## CuH2S2O8 (P21/c), (0 0 1) slab
r2SCAN+U+rVV10 results
surface energy σ: 0.38 J/m2

## Ta3Si4N9 (P-6m2)
DFT-r2SCAN results
site magnetic moment (max.): 0.28 Bohr magnetons
Js: 0.04 T
abs((N_↑ − N_↓)/(N_↑ + N_↓)) at EF: 70 %
energy of the lowest non-ferromagnetic order relative to the ferromagnetic state: -39 meV per magnetic atom

## TaSrO3 (Pnma), (0 1 1) slab
DFT-r2SCAN results
electron work function: 2.29 eV

## PbHg5Cd12Se6S12 (Cm), (101) surface
r2SCAN+rVV10 results
surface energy σ: 0.42 J/m2

## Ni3ZnGa3Sn (R-3m)
DFT-r2SCAN results
modulus of elasticity in shear: 52 GPa
elastic modulus: 138 GPa

## Fe3Pd (Fm-3m), (111) surface
DFT-r2SCAN results
surface energy σ: 2.22 J/m2

## ordered Hf0.5Zr0.5O2 (P2/c)
DFT-r2SCAN results
compression modulus: 170 GPa

## TiLi2Br2Cl4 (P42/mnm)
DFT-HSE06 results
theoretical smallest direct band-gap energy Eg,dir: 2.73 eV
theoretical band-gap energy (incl. SOC): 2.71 eV

## Mg2As2O7 (P21/c)
an optimally tuned hybrid with spin-orbit coupling results
theoretical Eg: 6.51 eV

## ScLuSb2 (I41/amd)
r2SCAN+rVV10 results
theoretical density: 7.26 g/cm³
E_compound − E_competing phases: 9 meV per atom
cohesive energy per atom: 4.74 eV per atom
N(EF): 0.13 per eV per atom

## Be2SiO4 (P-1)
DFT-r2SCAN results
V/N: 8.8 Å³ per atom
experiment: Be2SiO4 (R-3): volume = 8.82 Å³/atom (diffraction)

## CuCaSrO2I2 (P4nc)
r2SCAN+U+rVV10 results
magnetic moment: 0.00 Bohr magnetons per atom

## AlZnCu2Pt4 (Cmmm)
DFT-r2SCAN results
theoretical density: 15.08 g/cm³
E_compound − E_competing phases: -8 meV per atom
cohesive energy per atom: 5.04 eV per atom
N(EF): 0.28 per eV per atom

## InGaS3 (Pnnm)
DFT-HSE06 results
theoretical Eg: 2.73 eV
experiment: InGaS3 (P61): band gap = 2.73 eV (imaging spectroscopic ellipsometry)

## KSiTe2 (P-421c)
DFT-PBEsol results
V/N: 36.4 Å³ per atom

## V26Nb26TiYC54 (P-3m1)
DFT-PBEsol results
magnetic moment: 0.00 Bohr magnetons per atom

## Mg12Sb6ON17 (P1), (201) surface
DFT-r2SCAN results
remark: may be polar
surface energy σ: 1.44 J/m2

## SnNi2Zr2 (P4/mbm), (1 1 1) slab, NM calculation
DFT-r2SCAN results
electron work function: 3.87 eV

## Ni2Pt (Cmcm)
DFT-r2SCAN results
magnetic moment: 0.66 Bohr magnetons per atom

## Al8Fe9Ca2 (R-3m), (10-11) slab
RPBE results
remark: on (10−11), next to Ca and Fe
DFT-RPBE energy of side-by-side N2 dissociation products: -1.24 eV

## Rb2CO3 (P21/c)
r2SCAN+rVV10 results
formation enthalpy: -1.93 eV per atom
experiment: formation enthalpy = -273.22 kcal/mol, or -1.9747 eV/atom (298 K)

## In2Cd2Se5 (Pm)
r2SCAN+rVV10 results
theoretical density: 5.61 g/cm³
E_compound − E_competing phases: 26 meV per atom
cohesive energy per atom: 3.08 eV per atom

## AlScMnO4 (Pnma)
r2SCAN+U results
modulus of elasticity in shear: 57 GPa
elastic modulus: 150 GPa

## Hf2ZnCaO6 (R-3), (0001) slab
the study of adsorption in HSE06+D4 (starting from r2SCAN's structures) results
adsorption energy of fluorine from HSE06 with the D4 dispersion correction: 2.49 eV

## BaBe2N2 (I4/mcm)
DFT-r2SCAN results
formation enthalpy: -1.15 eV per atom

## Be2Sn3Se3S3Cl4 (P2/m)
G0W0 from r2SCAN (with r2SCAN's spin-orbit coupling added) results
smallest direct bandgap in single-shot GW (G₀W₀) with spin–orbit effects: 2.18 eV
theoretical difference between the direct and fundamental band gaps (G0W0+SOC): 0.31 eV

## Sr4SnSe2S3 (Imm2)
DFT-r2SCAN results
compression modulus: 47 GPa

## HgIrZr (Cmcm), (1 0 0) slab
DFT (LDA) results
surface energy σ: 1.45 J/m2

## Li6Bi8O24 (P-1)
r2SCAN+rVV10 results
V/N: 12.9 Å³ per atom

## TiTl4SiO10 (P21/m)
HSEsol results
formation enthalpy: -1.55 eV per atom

## YPt4Cu6Au2 (Immm), (001) surface
DFT-r2SCAN results
surface energy σ: 1.44 J/m2

## CaSrBaLi4Si2N6 (P1)
DFT-r2SCAN results
V/N: 13.1 Å³ per atom